DFT results

InGaAl₂O₆ [R3, rhombohedral] by MACE-MPA-0 (machine-learned potential) -> cell volume per atom 10.1 Å³/atom
SnPtS2Se2 [C2/m], sheet, 2 layers by LDA -> conduction band minimum below the vacuum level 5.23 eV
In₂AlGaO₆ [R3, rhombohedral], neutral antisite Al on the In sublattice (site 2 of 2), 40-atom host supercell by HSE06@PBE -> theoretical maximum bandgap in the neighbourhood of the Fermi energy 3.552 eV, theoretical HOMO-LUMO gap 3.552 eV
Bi₂O₂Se [I4/mmm, tetragonal] by HSE06@PBE -> theoretical band gap 1.24 eV
ε-InSe, 2D sheet, 1L by r2SCAN -> ionization potential (IP) 6.30 eV
GaS [P6̄m2, hexagonal], 2D sheet, 3 ML by PBE+D4 -> conduction band minimum below the vacuum level 3.94 eV
Cu3Ga [P63/mmc], (0001) surface, 6.4 Å film by revPBE+D3(BJ) -> work function Φ 4.56 eV
Ba₂N [R3̄m, rhombohedral], (112̄0) face, 3.9 Å thick film by PBEsol -> work function Φ 1.83 eV
YScN₂ [P4/mmm, tetragonal], (110) face, 7.1 Å thick film by WC (remark: doubtful: the gap is so narrow that the bands may be crossed or inverted) -> theoretical Eg^dir 0.089 eV
ThCr2Si2-type ScCo₂Si₂, substitutional Pt impurity at the Co site, 1 out of 10 by PBEsol -> energy of substitution -0.32 eV
lithium niobite (LiNbO₂) by PBEsol -> lattice parameter along the a axis 2.892 Å, lattice parameter c 10.39 Å, mass density 5.818 g/cm3, average nearest-neighbor distance ⟨dNN⟩ 2.110 Å, min. internuclear distance 2.105 Å [experiment: a = 2.9, c = 10.46 Å (experimental value quoted from earlier work)]
HfZrTi₂Ge₄Si₄ [C2, monoclinic] by LAK (remark: doubtful: it includes the strain energy of another functional's geometry) -> enthalpy of mixing ΔH_mix from the C2 end members HfTiGe₂Si₂ and ZrTiGe₂Si₂ 0.087 meV/atom
TiTaGe₂Si₂ [C2, monoclinic] by PET-OMat-S (machine-learned potential) -> Voigt–Reuss–Hill shear modulus 99.55 GPa, E_Hill 243.1 GPa, Voigt-Reuss-Hill Poisson ratio ν_VRH 0.221, polycrystalline longitudinal sound velocity 5.991 km s⁻¹, transverse sound velocity vt of the polycrystalline aggregate 3.586 km s⁻¹, Debye temperature (elastic) 475.0 K
Hf₂Zr₂TiAlN₆ [C2, monoclinic] by PBEsol -> D(E) averaged from about 0.4 eV below to about 0.4 eV above EF 0.267 states/eV per atom, enthalpy of mixing ΔH_mix from the C2 end members HfZrTiN₃ and HfZrAlN₃ -7.309 meV/atom
Pt₂AgCu₃ [Amm2, orthorhombic] by PET-OMAD-S (machine-learned potential) -> Voigt–Reuss–Hill shear modulus 52.77 GPa, E_Hill 143.8 GPa, Voigt-Reuss-Hill Poisson ratio ν_VRH 0.362, polycrystalline longitudinal sound velocity 4.163 km s⁻¹, transverse sound velocity vt of the polycrystalline aggregate 1.935 km s⁻¹, Debye temperature (elastic) 272.3 K
PtNi3 [P4/mmm], (110) surface, 3.7 Å film by PBEsol -> D(E) averaged from about 0.2 eV below to about 0.2 eV above EF 1.653 states/eV per atom, spin polarization P close to the Fermi level -68.27 %, highest spin moment of any atom 0.799 μ_B
WSSe [Cm, monoclinic], 2D sheet, 1L by HSE06@PBE -> theoretical band gap 2.31 eV [experiment: WSSe (P3m1): optical gap 1.84 eV (film, 1 layer, photoluminescence band centre)]
tetragonal AgGaS₂ by PET-MAD-S 1.6 (machine-learned potential) -> cell volume per atom 21.5 Å³/atom [experiment: volume 21.30 Å³/atom (diffraction)]
SnGeSeTe [Cm, monoclinic], (010) face, 4.2 Å thick film by PBEsol -> theoretical Eg^dir 0.711 eV
MoGeSi [P2₁/m, monoclinic], (010) face, 6.8 Å thick film by LDA -> work function Φ 4.82 eV
MgHgGeSe₄ [C2, monoclinic] by PET-OMat-S (machine-learned potential) -> cell volume per atom 27.6 Å³/atom
half-Heusler LiZnAs by PET-OMAD-S (machine-learned potential) -> cell volume per atom 16.9 Å³/atom
Mg2SnSiN4 [I-4], neutral Mg interstitial, 32-atom cell, from the pure elements by r2SCAN (remark: doubtful: it includes the strain energy of another functional's geometry) -> E_f 5.49 eV
HfZrSi₂ [Pmc2₁, orthorhombic], (010) face, 10.5 Å thick film by PBEsol -> work function Φ 3.93 eV
TaNbO5 [P21/m], (010) surface, 7.7 Å film by r2SCAN -> conduction band minimum below the vacuum level 3.96 eV
SnSeS [Imma], (110) surface, 5.3 Å film by r2SCAN -> ionization potential (IP) 5.94 eV
LuScO₃ [P3m1, trigonal] by LDA -> E_f -3.98 eV per atom
Cd2ZnSSe2 [I-4m2] by r2SCAN -> lattice parameter along the a axis 4.149 Å, lattice parameter c 17.82 Å
Ir₂AlSi₂ [P3̄m1, trigonal], (101̄0) face, 7.1 Å thick film by PBEsol -> theoretical band gap 0.00 eV
monoclinic Ga₂O₃, (100) face, 12.1 Å thick film by PBE -> surface energy 0.47 J/m2
Ta₄As₃P [C2, monoclinic], substitutional Ge impurity at the As site (site 2 of 2), 1 out of 12 by r2SCAN -> lattice parameter along the a axis 4.831 Å, cell parameter along the b axis 11.63 Å, lattice parameter c 4.827 Å, average distance from the impurity site to the 6 nearest atoms 2.614 Å, per-atom volume change ΔV/V0 0.128 %
NbSSe, substitutional Br impurity at the Se site in a sheet, 25% Br doping by RPBE (remark: doubtful) -> work function Φ 5.63 eV